Computed values

| Compound | Space group | Case | measured | Method | Remark | Result |
|---|---|---|---|---|---|---|
| NaLaThRuAsO2Te | P4/nmm | - | - | r²SCAN | - | formation energy from the elements -2.2 eV/atom |
| tetragonal ScZr3C3O | P4/mmm, no. 123 | - | - | r²SCAN | - | atomic volume 13 Å^3/atom |
| tetragonal YGaN2 | I-42d, no. 122 | - | - | r²SCAN with the gap of HSE06, with independent particles | - | maximum principal index of refraction at λ = 532 nm 2.67 |
| Y7ScO12 | C2/c | - | - | r²SCAN | - | atomic volume 15 Å^3/atom |
| BaCdO2 | Pnma | - | volume 16.86 Å³/atom (diffraction) | HSE | - | atomic volume 17 Å^3/atom |
| Lu2O3 | C2/m | - | Lu2O3 (I213): volume 14.02 Å³/atom (diffraction) | r²SCAN0 | - | atomic volume 13 Å^3/atom |
| K2Mg2Zn15 | R-3m | - | - | r²SCAN | - | bulk modulus K 56 GPa |
| YGeSbTe4 | Cm | - | - | strained cells' stresses (r²SCAN) | - | AMSET input longitudinal modulus 34 GPa |
| PtHg2 | P4/mmm | (211) surface | - | GGA-PBEsol | - | surface energy σ 0.9 J/m2 |
| NH4WO3 | P-4m2 | - | - | r²SCAN | - | modulus of rigidity (G) 132 GPa; Young's modulus E 330 GPa |
| orthorhombic LiNbO3 | P21212, no. 18 | - | LiNbO3 (hexagonal, R3c): formation enthalpy -1365.2 kJ/mol (298 K) | HSE | - | formation energy from the elements -2.6 eV/atom |
| Ca9FeO10 | C2/m | - | - | HSE | - | mass density 3.57 g/cm^3 |
| tetragonal K2Cu3Se3 | P4/nmm, no. 129 | - | - | r²SCAN+rVV10 | - | transparency bandwidth above the lowest plasmon energy 0.61 eV; hyperbolic bandwidth 0.00 eV; CIE 1976 a,b chroma 8; L* 49; CIELAB a* 7; colour coordinate b* -4 |
| cubic RbNiF3 | Pm-3m, no. 221 | - | - | HSE | - | HSE06 maximum zone-center phonon frequency without the non-analytical term correction 362 cm^-1; integrated molar absorption coefficient of the strongest IR line at the HSE06 level 543 km/mol per formula unit; volume-normalized sum of all IR mode intensities calculated with HSE06 14.98 km/mol per Å³; fraction of the total IR intensity in the strongest line (HSE06) 53 %; frequency ω of the mode with the highest IR intensity at the HSE06 level 247 cm^-1 |
| Zr3B4S | P63/mmc | - | - | r²SCAN | - | magnetic moment 0.0 μB per atom |
| orthorhombic Cu7Ge | Pmn21, no. 31 | - | - | r²SCAN | - | rms Fermi velocity 7.66 10⁵ m/s; a-axis plasma frequency 5.38 eV; plasma frequency ωp along b 5.42 eV; ωp (E ∥ c) 5.72 eV |
| monoclinic SrSnIr2O6 | C2/m, no. 12 | temperature: 300 | - | HSE | - | κph at 300 K along the most thermally conductive direction, from the BTE at the HSE06 level 18.08 W m⁻¹ K⁻¹; average isotopically pure lattice thermal conductivity at 300 K (BTE, HSE06) 12.48 W m⁻¹ K⁻¹; four-phonon scattering rate normalized to the total rate for heat-carrying phonons at 300 K (BTE at the HSE06 level) 9.4 %; Λ at κ_cum/κL = 0.5 (HSE06 phonon BTE, 300 K) 30.1 nm; lattice thermal conductivity along the a axis at 300 K from the Boltzmann transport equation with HSE06 18.07 W m⁻¹ K⁻¹; κph,b (300 K, HSE06 BTE) 15.74 W m⁻¹ K⁻¹ |
| monoclinic Cu2ZnGeTeS3 | Cm, no. 8 | - | - | HSE | - | calculated VBM–CBM gap 1.2 eV |
| monoclinic LiTi3N4 | C2/m, no. 12 | - | - | r²SCAN | - | magnetic moment 0.0 μB per atom |
| rhombohedral Bi6WO12 | R-3, no. 148 | temperature: 900, bands: hse06, carriers: electrons, doping: 19 | - | AMSET without the carriers' screening of phonons (r²SCAN's bands fitted to HSE06's, with spin-orbit coupling) | - | electron mobility at 900 K (AMSET) 2 cm² V⁻¹ s⁻¹; second-best-axis μn at 900 K computed with AMSET 2 cm² V⁻¹ s⁻¹; fraction of electron scattering due to polar phonons in the pure crystal at 900 K 99 %; Fröhlich scattering rate for electrons in the pristine material at 900 K 491.8 per ps; electron mobility at n = 10¹⁹ cm⁻³ and 900 K (AMSET) 2 cm² V⁻¹ s⁻¹; σ (AMSET, ne = 10¹⁹ cm⁻³, T = 900 K) 4 S/cm |
| trigonal ScGe2SbSe5 | P3m1, no. 156 | gap: HSE06, wavelength: 365, period: 100, width: 30, height: 150 | - | an index that was given by hand | with an index that was given by hand | transmittance of the wire-grid polariser at a wavelength of 365 nm 58 %; refractive index n of the film at 365 nm 4.03; imaginary refractive index k of the film at 365 nm 2.46 |
| tetragonal CsCuHg5As4Te4Se8 | I-4, no. 82 | - | - | r²SCAN+rVV10 | - | modulus of rigidity (G) 10 GPa; Young's modulus E 27 GPa |
| 2H β-GaSe | - | - | GaSe (phase not stated): size of the birefringence 0.373 (single crystal, negative uniaxial), refractive index 2.75 (single crystal, at 1547 nm) | r²SCAN with independent particles and HSE06's gap, at long wavelengths | - | long-wavelength birefringence in the independent-particle approximation 0.001; static refractive index in the independent-particle approximation 2.73 |
| orthorhombic NaTl2Cl3 | Cmmm, no. 65 | - | - | r²SCAN | - | formation energy from the elements -1.5 eV/atom |
| tetragonal BeIn2GeN4 | I-4, no. 82 | - | - | r²SCAN+rVV10 | - | bulk modulus K 172 GPa |
| orthorhombic La5Pb2Ge2 | Cmce, no. 64 | - | - | r²SCAN | - | formation energy from the elements -0.9 eV/atom |
| cubic VW3 | Fm-3m, no. 225 | (110) facet | - | r²SCAN | - | vacuum work function 4.8 eV |
| orthorhombic Be4SiO6 | C222, no. 21 | - | - | r²SCAN, at 300 K with vibrations | - | equilibrium volume at 300 K (r2SCAN + phonons) 7.94 Å^3/atom |
| rhombohedral NaTaO3 | R3c, no. 161 | (11-23) facet | - | r²SCAN | - | surface energy σ 1.3 J/m2 |
| DyAlB4 | P6/mmm | (10-12) surface | - | r²SCAN | - | surface energy σ 1.9 J/m2 |
| monoclinic MgMo2O7 | P21/c, no. 14 | - | - | G0W0 with spin-orbit coupling | - | calculated VBM–CBM gap 6.7 eV |
| BaAcH4 | P4/mmm | - | - | G0W0@r²SCAN | - | G0W0 quasiparticle lifetime of electrons 2 eV above the Fermi level 2.7 fs; inelastic mean free path (IMFP) of 2 eV electrons from G₀W₀ 1.0 nm; inelastic mean free path (IMFP) of 5 eV electrons from G₀W₀ 0.5 nm |